Calculated properties

YGaN₂ (R3̄m) (on the lattice of YInN2) was studied in GGA-PBE, where its ⟨dNN⟩ equals 2.379 Å and its average distance from the Ga site to its 6 nearest neighbors equals 2.356 Å.

Experiment gives Bi2Te3 (R-3m) a formation enthalpy of -78.24 kJ/mol (298 K). bismuth(III) telluride (R3̄m) was studied in PBE+D3(BJ), where its formation energy equals -0.23 eV atom⁻¹.

Within rev-vdW-DF2, WMo (Cmmm) (+4.5% shear strain between [100] and [001]) is found to have a calculated electronic band gap of 0.00 eV.

SnSi7C8 (R3m) (+1.2% shear strain between [0001] and [1-100]) was studied in GGA-PBEsol, where its harmonic mean of the directional hole effective masses equals 0.612 m_e, its strain energy per atom equals 0.681 meV atom⁻¹ and its shear stress τ equals 1.653 GPa.

cubic perovskite strontium chromite was studied in PET-OMat-S (machine-learned potential), where its V/N equals 11.6 Å3/atom.

InAuSb2 (P3m1) was studied in GGA-PBEsol, where its V/N equals 31.0 Å3/atom.

In2ScAlO6 (P-6m2) was studied in rSCAN, where its calculated minimum direct energy gap equals 3.089 eV.

Ba₂Hf₂N₃H₃ (P4̄m2) was studied in LDA, where its harmonic mean of the directional hole effective masses equals 0.676 m_e.

GaAl₅As₆ (Pmm2) was studied in r²SCAN, where its calculated electronic band gap equals 1.77 eV.

Within GGA-PBEsol, Sc₂In₂BN₅ (R3m) is found to have a ρ of 6.290 g/cc, a ⟨dNN⟩ of 2.165 Å, a cell parameter a of 3.116 Å, a unit cell dimension c of 37.72 Å and an average distance from the B site to its 6 nearest neighbors of 2.022 Å.

GaB₅N₃P₃ (Amm2) (at 0.5 GPa) was studied in PBE+D3(BJ), where its cell parameter a equals 6.592 Å, its lattice constant b equals 8.967 Å, its unit cell dimension c equals 5.188 Å, its ρ equals 2.802 g/cc, its ⟨dNN⟩ equals 1.617 Å and its shortest P–X distance (X in the first shell) equals 1.757 Å.

Experimentally, CrSb2 (I4/mcm) has a saturation moment per atom of 0.4 μB (saturation moment). Within WC, chromium diantimonide (Pnn2) is found to have a net magnetic moment μ of 0.00 μB per atom.

Within rev-vdW-DF2, TaNbN₂ (P6̄m2) is found to have a density of states within about 0.2 eV of the Fermi energy of 0.186 states/eV per atom and an average Fermi velocity of 4.565 10⁵ m/s.

Within GGA-PBEsol, SbNO (P21/c) is found to have a ρ of 7.071 g/cc, a ⟨dNN⟩ of 2.028 Å, a cell parameter a of 5.190 Å, a lattice constant b of 4.742 Å, a unit cell dimension c of 5.793 Å and a ∠(a, c) of the conventional cell of 90.48 °.

Within RPBE, Fe₇Rh₄Ni₃ (Pm) (on the lattice of Fe7Co4Ni3) is found to have a density of states within about 0.4 eV of the Fermi energy of 1.110 states/eV per atom, an electron spin polarization in an energy window around EF of 11.38 % and a maximum local spin moment of 2.347 μ_B.

Within HSE06@PBE, Sr₂HfSnO₆ (P4/m) (+2% biaxial strain in the (001) plane) is found to have a calculated minimum direct energy gap of 5.415 eV.

Within GW (G0W0@PBE), titanium orthosilicate (Cmmm) (on the lattice of GeSiO4) is found to have a calculated electronic band gap of 3.00 eV.

PNbS₄ (I4̄) was studied in r²SCAN, where its lowest optical phonon frequency at Γ (imaginary shown as negative) equals 110.8 cm-1.

In experiments on unstrained WO3 (P21/c), the electron mass is 0.9 m_e (298 K, approximate value). Within revTPSS, monoclinic tungstic oxide (P2₁/c) (+1.6% uniaxial strain along [001]) (remark: doubtful: the cells may differ in a second way, such as a distortion that only some of them made, so their differences needn't come from the stated change) is found to have an average electron effective mass of 0.39 m_e.

rutile germanium oxide (+1% biaxial strain in the (001) plane) was studied in rigid-ion Morse (force field), where its strain energy per atom equals 2.823 meV atom⁻¹ and its average in-plane normal stress (+ tensile, − compressive) equals 4.697 GPa.

Within HSE06@PBE, Ga₂S₂Te (I4₁md) is found to have a calculated minimum direct energy gap of 3.065 eV.

Within r²SCAN, Sn₆Ge₂SSe₅Te₂ (Pm) is found to have a cell parameter a of 9.524 Å, a lattice constant b of 4.090 Å, a unit cell dimension c of 12.64 Å, a ρ of 5.606 g/cc, a ⟨dNN⟩ of 2.695 Å and a ∠(a, c) of the conventional cell of 112.1 °.

Within PBE+D3(BJ), antimony selenoiodide (Pnma) (-0.5% uniaxial strain along [100]) is found to have a strain energy per atom of 0.075 meV atom⁻¹ and a uniaxial stress σ (positive in tension) of -0.139 GPa.

Within PBE+D4, MgAl3 (Cmmm) (+1.5% biaxial strain in the (001) plane) is found to have a calculated electronic band gap of 0.00 eV.